Q: What does GW (G₀W₀@PBE) give for 2H-WTe2?
A: The calculated band gap is 1.2 eV.
In the lab, WTe2 (Pmn21) shows a band gap of 0.07 eV (nanostructure, 1 layer, micro-focus laser ARPES at 30-40 K).

Task: estimate the DFT-LDA result for fcc Cu.
Answer: density of states within about 0.2 eV of the Fermi level 0.301 states/eV per atom and mean Fermi velocity 10.83 10⁵ m/s

Q: What does rev-vdW-DF2 give for Ge-II?
A: The density of states within about 0.2 eV of the Fermi level is 0.431 states/eV per atom and the mean Fermi velocity is 12.64 10⁵ m/s.

Q: What does DFT (PBE) give for B1 NaF (-1% [110] uniaxial strain)?
A: The calculated smallest direct gap is 6.128 eV.
Experimentally, unstrained NaF (Fm-3m) has a band gap of 11.5 eV.

Q: What does GFN1-xTB (tight binding) give for TaSi3C4 (Pm) (at 3 GPa)?
A: The density of states within about 0.2 eV of the Fermi level is 0.352 states/eV per atom.

Q: What does AM05 give for YSc2N3 (I4/mmm, tetragonal) (-1.5% biaxial strain parallel to (110))?
A: The volume is 12 Å³/atom.

Q: What does DFT-LDA give for Zr2RuNiSi2 (R-3m, rhombohedral)?
A: The energy of formation is -0.4 eV/atom.

Task: estimate the PBE+D3(BJ) result for InGaAl2Se6 (P-3m1, trigonal) (+3% biaxial strain parallel to (10-10)).
Answer: lattice constant c 18.88 Å, density 4.864 g/cm³, mean distance to the nearest neighbour 2.523 Å, shortest distance from Al to its first shell of neighbours 2.383 Å, longest distance from Al to its first shell of neighbours 2.464 Å and strain normal to the (10-10) plane -2.678 %

Task: estimate the DFT (PBE) result for CoPtNi2Al4 (I4/mmm, tetragonal) (-1.5% biaxial strain parallel to (001)).
Answer: calculated band gap 0.0 eV

Task: estimate the DFT (PBE) result for hcp Cd (P63/mmc).
Answer: lattice constant a 3.035 Å, lattice constant c 5.692 Å, density 8.220 g/cm³, mean distance to the nearest neighbour 3.035 Å, shortest distance from Cd to its first shell of neighbours 3.035 Å and longest distance from Cd to its first shell of neighbours 3.342 Å
Measurements on it find a = 2.979, c = 5.616 Å (hcp, polycrystal, 298 K, powder x-ray diffraction) and a density of 8.65 g/cm³ (hexagonal, 298 K).

Q: What does PET-OMat-S (machine-learned potential) give for Nb3Co (Pm-3n, cubic) (remark: without LO-TO splitting)?
A: The top optical phonon is 304 cm-1.

Q: What does PET-OMat-S (machine-learned potential) give for Ca6N2SbAs (Fm-3m, cubic) (+1.2% biaxial strain parallel to (110))?
A: The energy relative to the unstrained cell is 2.800 meV/atom and the mean in-plane stress, positive in tension is 1.631 GPa.

Q: What does HSE06 hybrid DFT give for a sheet of MoS2?
A: The electron affinity is 4.0 eV.

Task: estimate the PET-MAD-S 1.6 (machine-learned potential) result for Nb3WNi4Si4 (Pm, monoclinic) (-2.4% equibiaxial strain in (001), other strain components zero).
Answer: energy relative to the unstrained cell 23.89 meV/atom and mean in-plane stress, positive in tension -12.94 GPa

Q: What does DFT-LDA give for Nb4AsP3 (Cc, monoclinic) (Cc-ordered, unlike-pair fraction 50%)?
A: The energy of formation is -1.0 eV/atom.

Task: estimate the EAM (force field) result for CoAg (R-3m, rhombohedral) (+0.75% [0001] uniaxial strain).
Answer: volume 14 Å³/atom

Q: What does DFT (PBE) give for NaGa4 (I4/mmm, tetragonal) (-2.4% biaxial strain parallel to (001)) (remark: without LO-TO splitting)?
A: The top optical phonon is 230 cm-1.

Q: What does rev-vdW-DF2 give for WAsI (P-6m2, hexagonal)?
A: The density of states at the Fermi level is 0.955 states/eV per atom.

Task: estimate the DFT (PBEsol) result for β-tridymite SiO2 (shear strain of +3% between the [1-100] and [11-20] directions).
Answer: mean electron mass 0.59 m_e
When SiO2 (amorphous) is measured, the electron mass is 0.5 m_e (film, tunnelling effective mass, thermally grown thin oxide, Fowler-Nordheim tunnelling).

Q: What does TPSS give for Pb2Cd2SnSe5 (R3m, rhombohedral)?
A: The mean electron mass is 0.17 m_e.

Q: What does SCAN give for ZrHg3 (Pm-3m, cubic) (at the lattice parameters of ZrIr3)?
A: The calculated band gap is 0.0 eV.

Task: estimate the DFT-LDA result for NaCl-type SnTe.
Answer: longitudinal speed of sound in a polycrystal 3.801 km/s, transverse speed of sound in a polycrystal 2.238 km/s and elastic Debye temperature 235.5 K
As measured, it has a longitudinal speed of sound of 3250 m/s (ultrasonic pulse echo), a transverse speed of sound of 1750 m/s (ultrasonic pulse echo) and a Debye temperature of 130 K (calorimetric, specific heat).

Task: estimate the RPBE result for BaSiO3 (Amm2) (-2% biaxial strain in the (001) plane).
Answer: calculated band gap 3.1 eV

Q: What does rev-vdW-DF2 give for CsGeBrI2 (P4/mmm, tetragonal) (remark: without LO-TO splitting)?
A: The top optical phonon is 63 cm-1.

Q: What does SevenNet-0 (machine-learned potential) give for Al4HfZrC5 (R3m, rhombohedral) (+1% biaxial strain parallel to (0001))?
A: The energy relative to the unstrained cell is 3.181 meV/atom and the mean in-plane stress, positive in tension is 4.137 GPa.

Q: What does PW91 give for Ba2BiNbO6 (P4/mmm, tetragonal) (P = 4 GPa)?
A: The volume is 16 Å³/atom.

Task: estimate the DFT (PBE) result for BaPbO2 (P4/mmm, tetragonal) (remark: without LO-TO splitting).
Answer: top optical phonon 269 cm-1

Q: What does DFT (PBE) give for Pb2SnTiO6 (P4/mmm, tetragonal)?
A: The hole mass (harmonic mean over directions) is 0.454 m_e.

Task: estimate the DFT (PBEsol) result for In2GaAlSb4 (R3m, rhombohedral).
Answer: lattice constant a 4.480 Å, lattice constant c 43.85 Å, density 5.316 g/cm³, mean distance to the nearest neighbour 2.701 Å, shortest distance from In to its first shell of neighbours 2.780 Å and longest distance from In to its first shell of neighbours 2.822 Å

Q: What does PET-OMAD-S (machine-learned potential) give for PdPt2NiSi4 (Pm, monoclinic) (shear strain of +1.5% between the [001] and [100] directions)?
A: The energy relative to the unstrained cell is 1.026 meV/atom and the shear stress is 1.535 GPa.

Task: estimate the r2SCAN meta-GGA result for Lu2CdS4 (Fd-3m) (-0.8% biaxial strain in the (001) plane).
Answer: volume 24 Å³/atom
Experiment gives unstrained Lu2CdS4 (Fd-3m) a volume of 23.41 Å³/atom (diffraction).

Q: What does DFT-LDA give for Ge4SSeTe2 (C2/m, monoclinic)?
A: The lattice constant a is 13.13 Å, the lattice constant b is 3.986 Å, the lattice constant c is 6.904 Å, the density is 6.132 g/cm³, the mean distance to the nearest neighbour is 2.755 Å and the β of the conventional cell is 100.1 °.